Simulation summary

We ran PBE+D3(BJ) on tungsten molybdenum vanadium sulfide (WMo2VS8) (Pmm2) (+1.5% biaxial strain in the (001) plane) and found that its computed energy band gap is 0.00 eV.
When magnesium cadmium zinc telluride (Mg2Cd3ZnTe6) (C222) (-0.5% uniaxial strain along [100]) is calculated with HSE06@PBE, the computed energy band gap is 1.99 eV.
We ran WC on a sheet of TiMo2S4Se2 (on the lattice of TiSn2S4Se2) (remark: doubtful: the gap is so narrow that the bands may be crossed or inverted) and found that its computed energy band gap is 0.07 eV.
We ran GW (G₀W₀@PBEsol) on beta-LiAsSe2 and found that its computed energy band gap is 0.67 eV. Experimentally, LiAsSe2 (Cc) has a band gap of 1.11 eV (powder).
We ran DFT-HSE06 on ordered In0.75Ga0.25Te0.875S0.125 (Amm2) (+2% uniaxial strain along [100]) and found that its computed energy band gap is 0.34 eV.
When tantalum germanide (Ta5Ge3) (I4/mcm) is calculated with DFT-PBEsol, the computed energy band gap is 0.00 eV. Measurements on Ta5Ge3 (I4/mcm) find a band gap of 0 eV (α, metallic, no gap).
We ran SCAN on Cd3SSeTe (P3m1) (-1.5% biaxial strain in the (0001) plane) (remark: doubtful: the cell may not be fully relaxed) and found that its computed energy band gap is 0.28 eV.
We ran AM05+U on CuFeC2O6 (R-3) and found that its computed energy band gap is 0.29 eV.
We ran DFT-r2SCAN on AgBiPCl (Pmn2_1) and found that its computed energy band gap is 0.74 eV.
When cadmium tin oxide (CdSnO2) (P4mm) (on the lattice of MgSnO2) is calculated with HSE06@PBE, the computed energy band gap is 1.00 eV.
We ran DFT-PBEsol on ordered CsTa0.5Nb0.5O3 (Pmm2) (-3.6% biaxial strain in the (001) plane) and found that its computed energy band gap is 1.89 eV.
We ran DFT-PBE on barium titanium manganese oxide (Ba2TiMnO6) (P4/mmm) (on the lattice of Ba2ZrMnO6) and found that its computed energy band gap is 0.00 eV.
We ran DFT (LDA) on α-Ge3N4 (-0.5% biaxial strain in the (0001) plane) and found that its computed energy band gap is 2.58 eV.
When indium oxide (In2O3) (P3_121) (+1% biaxial strain in the (11-20) plane) is calculated with DFT-PBEsol, the computed energy band gap is 0.24 eV. When unstrained In2O3 (bixbyite, Ia-3) is measured, the band gap is 2.9 eV (direct).
We ran MS2 on indium gold antimonide (InAuSb2) (P3m1) and found that its computed energy band gap is 0.00 eV.
When spinel ZnIn2O4 (Fd-3m) (+0.5% biaxial strain in the (001) plane) is calculated with BLYP+D3, the computed energy band gap is 1.19 eV.
We ran DFT-HSE06 on CdIn2Se2Te2 (C2) (-3% uniaxial strain along [100]) and found that its computed energy band gap is 1.10 eV.
When an atomically thin sheet of lithium copper bromide (LiCuBr2) (-0.5% uniaxial strain in its plane, at right angles to a shortest lattice vector) is calculated with HSE06+D3(BJ), the computed energy band gap is 4.06 eV.
When indium aluminum oxide (InAlO3) (R-3c) is calculated with HSE06@PBE, the computed energy band gap is 3.70 eV.
When ordered Ti0.25Hf0.75O2 (Cmmm) is calculated with B3LYP, the computed energy band gap is 4.48 eV.
We ran PBE+D2 on SiO2 (Cc) and found that its computed energy band gap is 5.57 eV. Measurements on SiO2 (phase not stated) find a band gap of 9.0 eV (indirect).
We ran HSE06@PBE on PbHfO2S (P4/mmm) and found that its computed energy band gap is 2.01 eV.
When ilmenite-type NaNbO3 (R-3) (+2% uniaxial strain along [11-20], other dimensions held) is calculated with GLLB-SC, the computed energy band gap is 6.52 eV. In experiments on unstrained NaNbO3 (Pbcm), the band gap is 3.26 eV.
We ran DFT (LDA) on indium aluminum arsenide (In2AlAs3) (I-4m2) and found that its computed energy band gap is 0.32 eV.
We ran DFT-PBEsol on ordered Hf0.5Ti0.5O2 (P-4m2) and found that its computed energy band gap is 2.37 eV. Experiment gives Hf0.5Ti0.5O2 (orthorhombic, Pbcn) an optical gap of 3.42 eV (film, annealed, indirect allowed transition, XPS Hf:Ti 0.38:0.62, optical absorption).
We ran HSE06@PBE on barium lead zirconium oxide (BaPbZr2O6) (Pmm2) and found that its computed energy band gap is 4.83 eV.
We ran GFN1-xTB (tight binding) on an atomically thin sheet of TiSSe (remark: doubtful: the gap is so narrow that the bands may be crossed or inverted) and found that its computed energy band gap is 0.11 eV.
When titanium molybdenum nitride (TiMoN2) (Cc) (+1.5% biaxial strain in the (100) plane) is calculated with DFT-PBEsol, the computed energy band gap is 0.00 eV.
When ordered Mg0.5Zn0.5Se (P3m1) (+0.75% uniaxial strain along [11-20]) is calculated with DFT-PBE, the computed energy band gap is 1.52 eV.
We ran LDA (VWN) on AlCl3 (C2/m) (+0.75% biaxial strain in the (001) plane) and found that its computed energy band gap is 4.88 eV.
When Co3Ni2Ge2Si3 (Cmmm) is calculated with DFT (LDA), the computed energy band gap is 0.00 eV.
When rocksalt ScN (Fm-3m) is calculated with LAK, the computed energy band gap is 0.59 eV. In the lab, it shows a band gap of 1.2 eV (rock salt, ARPES).